{"compound": "In2PAs", "space_group": "R3m", "method": "DFT-PBE", "a-axis lattice constant [Å]": 4.294, "unit-cell parameter c [Å]": 21.05, "density ρ [g/cm^3]": 4.972, "⟨d_NN⟩ [Å]": 2.608, "minimum interatomic distance [Å]": 2.584}
{"compound": "alpha-HGaO2", "space_group": "Pnma", "system": "(010) surface, 7.4 Å film", "method": "DFT-PBEsol", "specific surface energy [J/m^2]": 1.4}
{"compound": "(11-20)-oriented nickel monoaluminide surface", "space_group": "R-3m, rhombohedral", "system": "6.8 Å thick layer", "method": "DFT-PBEsol", "mean density of states in a window of roughly ±0.2 eV centred on E_F [states/eV per atom]": 0.677}
{"compound": "(010)-oriented Pb6SSe5 surface", "space_group": "C2/m, monoclinic", "system": "6.6 Å thick layer", "method": "DFT-PBE", "electron work function [eV]": 4.4}
{"compound": "(010)-oriented In2GaP2As surface", "space_group": "Imm2, orthorhombic", "system": "12.3 Å thick layer", "method": "HSE06@PBE", "calculated energy gap [eV]": 1.6}
{"compound": "Ga6AsP4N", "space_group": "P1, triclinic", "method": "DFT-PBE", "mean atomic volume [Å3/atom]": 19}
{"compound": "Zr4CN3", "space_group": "Pmmm, orthorhombic", "system": "neutral vacant C site, pure-element reservoirs, 32-atom supercell", "method": "DFT (LDA)", "remark": "doubtful: it includes the strain energy of another functional's geometry", "formation energy E_f [eV]": 1.7}
{"compound": "CdSiCTe", "space_group": "R3m, rhombohedral", "method": "DFT-r2SCAN", "a-axis lattice constant [Å]": 3.930, "unit-cell parameter c [Å]": 20.19}
{"compound": "(10-10)-oriented HfTa2C3 surface", "space_group": "P-3m1, trigonal", "system": "5.5 Å thick layer", "method": "WC", "remark": "doubtful: it includes the strain energy of another functional's geometry", "specific surface energy [J/m^2]": 4.2}
{"compound": "(001)-oriented rock-salt terbium mononitride surface", "system": "4.9 Å thick layer", "method": "DFT-PBE", "mean density of states in a window of roughly ±0.2 eV centred on E_F [states/eV per atom]": 2.722, "spin polarisation in the vicinity of the Fermi level [%]": -97.13, "maximum site-projected spin moment [Bohr magnetons]": 5.816}
{"compound": "fcc aluminum", "system": "neutral single vacancy, pure-element reservoirs, 27-atom supercell", "method": "DFT-PBEsol", "remark": "doubtful", "formation energy E_f [eV]": 0.7, "observed": "Al (Fm-3m): vacancy formation energy = 0.66 eV (by positron annihilation)"}
{"compound": "AlIn2GaAs4", "space_group": "P-42m, tetragonal", "method": "DFT-r2SCAN", "mean atomic volume [Å3/atom]": 26}